According to PBEsol+D3(BJ), Ga₂CdSe₂Te₂ in C2 (using the MgGa₂Se₂Te₂ cell parameters) has a calculated band gap of 1.06 eV.
According to HISS, Ti2In in P63/mmc has a calculated band gap of 0.00 eV.
According to PET-MAD-S 1.6 (machine-learned potential), ordered ThNBr₀.₅Cl₀.₅ in P4mm has an energy of mixing from ThNCl and ThNBr in the P4/nmm structure of 5.872 meV/atom.
According to PET-OMat-S (machine-learned potential), ordered Mg₀.₂₅Hg₀.₇₅S₀.₂₅Te₀.₇₅ in Amm2 has a bulk modulus of 36 GPa.
According to WC, TiRh2Ni in P4/mmm has a calculated band gap of 0.00 eV.
At the PBEsol+SOC level, AlCu₈ in I4/mmm shows a density of states within about 0.2 eV of the Fermi level of 0.309 states/eV per atom.
According to r2SCAN, fluorite-type CrO2 in Fm-3m has a largest spin moment on one atom of 2.045 μB.
According to LDA, RuCs₂Br₂Cl₄ in I4/mmm (remark: doubtful: it includes the strain energy of another functional's geometry) has a formation energy of -1.39 eV per atom.
At the LDA level, CuCaSi₃ in I4mm shows a calculated band gap of 0.00 eV.
At the PBEsol level, Ga₄CdSb₄Te in R3m (using the CdGa₄Sb₄Se cell parameters) shows a calculated band gap of 0.17 eV. When unstrained Ga4CdSb4Te (alloy, F-43m) is measured, the band gap is 0.8 eV (300 K, handbook value).
At the r2SCAN level, LuOF in P21/c (remark: without LO-TO splitting) shows a highest zone-center phonon frequency of 638 cm⁻¹.
At the PBEsol level, ordered In₀.₅Ga₀.₅P in P3m1 shows a calculated band gap of 0.61 eV. Experiment gives In0.5Ga0.5P (alloy, F-43m) a band gap of 1.9 eV (295 K).
According to HSE06, monoclinic tungsten trioxide in P2₁/c (uniaxial strain ε = -1% along [100]) has a lowest optical phonon at the zone centre (negative if imaginary) of 41.68 cm⁻¹.
At the PET-OMat-S (machine-learned potential) level, InAl2PAs2 in I-4m2 (at 3 GPa) shows a mean lattice thermal conductivity at 300 K of 15.86 W/(m K), a lattice thermal conductivity across the c axis at 300 K of 18.57 W/(m K) and a mean lattice thermal conductivity at 300 K with a single isotope of each element of 15.88 W/(m K).
According to PBEsol, Al₂ZrB₆ in R3̄m has a volume of 9.2 Å³ per atom.
According to PBEsol, VW₂HfC₄ in P4/mmm (using the HfTa₂VC₄ cell parameters) has a density of states within about 0.2 eV of the Fermi level of 0.472 states/eV per atom.
At the r2SCAN level, PtHfSi in Pnma shows a calculated band gap of 0.00 eV.
According to PET-OMat-S (machine-learned potential), AlCo₂Ge₂ in P3̄m1 (biaxially strained by +2% in the (0001) plane) has a volume of 14.1 Å³ per atom.
According to MGGAC, Rh₄Cr in I4/m (uniaxial strain ε = +1% along [100]) has a density of states within about 0.2 eV of the Fermi level of 0.962 states/eV per atom, a spin polarisation near the Fermi level of 23.53 % and a largest spin moment on one atom of 3.083 μB.
At the SG4 level, TiWV₂ in Fm3̄m (external pressure of 3 GPa) shows a volume of 14.2 Å³ per atom.
According to PBEsol, AuAgNi₈ in P2/m (remark: without LO-TO splitting) has a highest zone-center phonon frequency of 305 cm⁻¹.
At the r2SCAN+SOC level, Ta₂Zr₂C₃Si in Imm2 (remark: doubtful: it includes the strain energy of another functional's geometry) shows a formation energy of -0.50 eV per atom.
At the HSE06 level, ordered CdS₀.₂Se₀.₆Te₀.₂ in R3m (uniaxial strain ε = -2.4% along [112̄0]) shows a calculated band gap of 0.66 eV.
At the PBEsol level, BiRbFr₂H₆ in Fm3̄m shows a hole mass (harmonic mean over directions) of 0.880 m_e, a shear modulus (Hill average) of 8.56 GPa, a Young's modulus (Hill average) of 21.71 GPa, an elastic constant C11 of 35.27 GPa, an elastic constant C12 of 5.83 GPa and an elastic constant C44 of 5.85 GPa.